Computed values

ScCoBC (space group Pm, no. 6) (Pm-type order, 100% pairs of dissimilar atoms) was studied in DFT (r2SCAN), where its calculated band-gap energy equals 0.00 eV.
Ga2TeS (space group R3m) was studied in evGW0@r²SCAN, where its calculated band-gap energy equals 1.68 eV.
digallium pentatelluride (space group I4/m, no. 87) (uniaxially strained by +1% along [100]) was studied in GW (G0W0@HSE06), where its calculated band-gap energy equals 1.89 eV. In the lab, Ga2Te5 (I4/m) shows a smallest direct gap of 1.36 eV (film, optical absorption corrected for scattering).
Within DFT (r2SCAN), PbSbSe2I (space group C2/m, no. 12) is found to have a calculated band-gap energy of 0.99 eV.
C2HgN2Se2 (space group C2/m) (at 2 GPa) was studied in DFT-LDA, where its calculated band-gap energy equals 1.57 eV.
Pt2In (space group I4/mmm, no. 139) (at a pressure of 15 GPa) was studied in DFT (PBEsol), where its calculated band-gap energy equals 0.00 eV.
Within DFT (r2SCAN), Ti4SnSiC2 (space group P-6m2) is found to have a calculated band-gap energy of 0.00 eV.
In5Ga2Sb7 (space group R3m, no. 160) was studied in DFT (r2SCAN), where its calculated band-gap energy equals 0.00 eV.
Within DFT (PBEsol), TaNb4N5 (space group R-3m, no. 166) (at a pressure of 3 GPa) is found to have a calculated band-gap energy of 0.00 eV.
Within v2-sregTM, Hf5MoCo4 (space group P4/mmm, no. 123) (applied [100]–[001] shear of +1.5%) is found to have a calculated band-gap energy of 0.00 eV.
Within PBEsol+D3(BJ), copper(I) phosphate (space group P-43m, no. 215) is found to have a calculated band-gap energy of 0.00 eV.
lanthanum yttrium oxide (space group P2/c, no. 13) was studied in HISS, where its calculated band-gap energy equals 6.11 eV.
Within DFT (PBEsol), Ti2TaIr (space group P4/mmm) is found to have a calculated band-gap energy of 0.00 eV.
Within r²SCANh, selenium trioxide (space group Cmcm, no. 63) is found to have a calculated band-gap energy of 3.86 eV.
SnH2F2 (space group C2/c, no. 15) was studied in GW (G0W0@r²SCAN), where its calculated band-gap energy equals 8.26 eV.
γ-MgH2 (space group Pbcn) was studied in DFT (PBEsol), where its calculated band-gap energy equals 3.40 eV.
Ru5Al3 (space group Cmmm, no. 65) (with the lattice vectors of Ni5Al3) was studied in DFT (PBEsol), where its calculated band-gap energy equals 0.00 eV.
W2Fe3Si (space group P63/mmc, no. 194) (parallel spins) was studied in hybrid DFT (HSE06), where its calculated band-gap energy equals 0.00 eV.
CsRbZnH4 (space group Cmcm, no. 63) was studied in r²SCAN0, where its calculated band-gap energy equals 3.49 eV.
InAl6P7 (space group R3m, no. 160) (uniaxially strained by -1% along [11-20]) was studied in hybrid DFT (HSE06), where its calculated band-gap energy equals 1.64 eV.
Within HSE06+D3, CH5NO2 (space group Pc, no. 7) is found to have a calculated band-gap energy of 6.67 eV.
Within DFT (PBEsol), Al5P2AsSb2 (space group Imm2) (at 1.5 GPa) is found to have a calculated band-gap energy of 0.77 eV.
Within r²SCAN+D3(BJ)-ATM, C10H6Cl2AgI4N2 (space group P-1, no. 2) (remark: doubtful: the cells may be in different spin or electronic states, so their differences needn't come from the stated change) is found to have a calculated band-gap energy of 0.00 eV.
Within hybrid DFT (HSE06), Li2Ge4O9 (space group Pca21) is found to have a calculated band-gap energy of 4.91 eV.
Within HSE06+D3(BJ), CaNS3 (space group R-3, no. 148) is found to have a calculated band-gap energy of 0.00 eV.
Within DFT (PBEsol), LaAlP2O6 (space group R-3m, no. 166) (with the lattice vectors of LaAlB2O6) is found to have a calculated band-gap energy of 3.28 eV.
Zr2PtS6 (space group P-31m, no. 162) (biaxially strained by +1% in the (0001) plane) was studied in rev-vdW-DF2, where its calculated band-gap energy equals 1.11 eV.
Within DFT (r2SCAN), Heusler NbCo2Al (space group Fm-3m) (-1.5% uniaxial strain along [001], other dimensions held) is found to have a calculated band-gap energy of 0.00 eV.
Within evGW0@r²SCAN, AgCNS (space group C2/c, no. 15) (applied [100]–[010] shear of +4.5%) is found to have a calculated band-gap energy of 3.90 eV. As measured, AgCNS (C2/c) has a band gap of 3.4 eV (powder, nanostructure, diffuse reflectance).
Within r²SCAN0, PtI2Br (space group C2/c, no. 15) (biaxially strained by +1% in the (001) plane) is found to have a calculated band-gap energy of 1.85 eV.
NaAl2S3I (space group Cm, no. 8) (with the lattice vectors of AgAl2S3I) was studied in DD-RSH-CAM, where its calculated band-gap energy equals 4.23 eV.
IrSb (space group Fm-3m, no. 225) was studied in hybrid DFT (HSE06), where its calculated band-gap energy equals 0.00 eV.